Ba3MgO (Pm-3m), +2% isotropic strain within the (001) plane by DFT (PBEsol) -> volume 33.7 Å3/atom
ordered Hg0.2Zn0.8Se0.4Te0.6 (R3m), ε_[11-20] = -2.4%, uniaxial by PET-OMat-S+D3(BJ) (machine-learned potential) -> frequency of the lowest Γ-point optical mode (negative values denote imaginary frequencies) 13.84 cm-1
KN3 (R-3m) by PET-OMat-S+D3(BJ) (machine-learned potential) -> elastic tensor component C44 0.68 GPa, ν (Hill average) 0.428, longitudinal wave velocity of the polycrystalline aggregate 3.685 km s⁻¹, polycrystalline shear wave velocity 1.309 km s⁻¹, θD from the mean sound velocity 162.3 K
NbMoSi (P-62m) by HSE06 hybrid DFT (remark: without LO-TO splitting) -> highest optical phonon frequency at Γ 465 cm-1
AgInTeSe (P1) by r2SCAN meta-GGA -> electronic density of states near the Fermi level (within about 0.4 eV) 0.284 states/eV per atom, shear modulus (VRH average) 19.39 GPa, Young's modulus (Voigt–Reuss–Hill average) 50.79 GPa, frequency of the highest optical mode at Γ in the computed cell 161.0 cm-1, AgInSe2–AgInTe2 mixing energy (R-3m endmembers as reference) 11.84 meV/atom, ν (Hill average) 0.310
CoSiO3 (Pmma) by TASK -> largest single-site spin moment (m_max) 2.724 μ_B
BaMgS2 (Pnma) by PET-OMAD-S (machine-learned potential) -> bulk modulus K 43 GPa
AlSb3Nb4O16 (P1) by DFT (PBEsol) (remark: doubtful: the cell isn't fully relaxed) -> bulk modulus K 47 GPa
WAlS3O (P-1) by DFT (PBEsol) -> polycrystalline shear wave velocity 2.923 km s⁻¹, θD from the mean sound velocity 371.4 K
CaRh2GaSi (I4mm), at 10 GPa by PBEsol+DMFT -> largest local d moment surviving at long times in the paramagnet 0.013 μ_B, largest instantaneous d-shell moment m_inst 1.124 μ_B, effective mass enhancement 1.036
Pb6SiO8 (F-43m), on the lattice of Sn6SiO8 by HSE06 hybrid DFT -> strong optical absorption onset E_onset at 10 μm⁻¹ 3.976 eV, optical reflectivity at a wavelength of 589 nm 14.52 %, refractive index at 589 nm 2.231, optical constant k at λ = 589 nm 0.000, refractive index at 193 nm 1.769, optical constant k at λ = 193 nm 1.476
zinc-blende ZnS (F-43m), -1% biaxial strain in the (111) plane by r2SCAN meta-GGA -> lattice parameter a 5.362 Å, mass density 4.198 g/cm³, ⟨dNN⟩ 2.320 Å, smallest first-neighbour distance of sulfur 2.320 Å, longest S–X distance (X = first-shell neighbor) 2.328 Å, relative change in the (111) interplanar spacing 0.629 %; vs observed: unstrained ZnS (F-43m): a = 5.41 Å (quoted from Landolt-Börnstein); unstrained ZnS (β, F-43m): density = 4.09 g/cm³ (300 K)
Cs2MgBrClI2 (Immm) by DFT (PBEsol) -> θD from the mean sound velocity 118.2 K
ordered AsSeI0.75Br0.25 (Cm) by DFT-LDA -> hole effective mass (harmonic mean over directions) 1.008 m₀
Mn3Cu (Pm-3m) by r2SCAN meta-GGA -> computed bandgap 0.00 eV
MgNaAgSnS4 (I-4), ε_[001] = +1.6%, uniaxial by r2SCAN meta-GGA -> frequency of the lowest Γ-point optical mode (negative values denote imaginary frequencies) 50.36 cm-1, ⟨ε∞⟩ 4.759, directionally averaged long-wavelength refractive index 2.182
InAl2Sn (Fm-3m) by DFT (PBEsol) -> volume 21.7 Å3/atom
AgCu3Al2 (P3m1) by r2SCAN meta-GGA -> volume 13.8 Å3/atom
ZrTaSnSe6 (P3m1) by HSE06+D3(BJ) (remark: without LO-TO splitting) -> highest optical phonon frequency at Γ 293 cm-1
YCo2B2 (I4/mmm) by HSE06 hybrid DFT -> computed bandgap 0.00 eV
NiMn (R-3m) by PBEsol+DMFT -> largest local d moment surviving at long times in the paramagnet 3.218 μ_B, largest instantaneous d-shell moment m_inst 3.461 μ_B
full-Heusler VRu2Si, external pressure of 2.5 GPa by r2SCAN meta-GGA (remark: not the ground state) -> frequency of the lowest Γ-point optical mode (negative values denote imaginary frequencies) 262.2 cm-1
BaSr5Si2O10 (Fmm2), -2.4% biaxial strain in the (001) plane by evGW@r²SCAN -> computed bandgap 6.17 eV
ordered Ca2AsCl0.5I0.5 (R-3m) by HSE06 hybrid DFT -> elastic tensor component C13 17.27 GPa, elastic tensor component C33 48.94 GPa, elastic tensor component C44 15.24 GPa, ν (Hill average) 0.261, longitudinal wave velocity of the polycrystalline aggregate 4.148 km s⁻¹, polycrystalline shear wave velocity 2.359 km s⁻¹
Al2GeO (I-42d) by PET-OMAD-S (machine-learned potential) -> volume 15.8 Å3/atom
CdZn3STe3 (R3m) by DFT-LDA -> electron band mass 0.09 m₀
chalcopyrite CuInSe2 (I-42d), +1.6% isotropic strain within the (110) plane by PET-OMat-S (machine-learned potential) (remark: without LO-TO splitting) -> highest optical phonon frequency at Γ 192 cm-1; vs observed: unstrained CuInSe2 (I-42d): highest zone-centre phonon = 212 cm⁻¹ (unpolarised far-infrared reflectivity)
ordered AgGa0.5In0.5O2 (P-3m1) by TASK -> computed lowest direct bandgap 2.333 eV
FrTlInCl3 (Cmmm) by DFT (PBEsol) -> volume 35.8 Å3/atom
ordered Sr0.5Ca0.5O (R-3m) by HSE06+BSE -> binding energy E_bind of the lowest momentum-direct exciton 0.575 eV, energy of the lowest optically active exciton 4.594 eV, real part of the complex refractive index at 589 nm with excitonic effects 1.973
CsNbO3 (R3m) by WC -> formation enthalpy -2.44 eV/atom
TaAl2 (P4/mmm) by DFT (PBEsol) -> volume 20.8 Å3/atom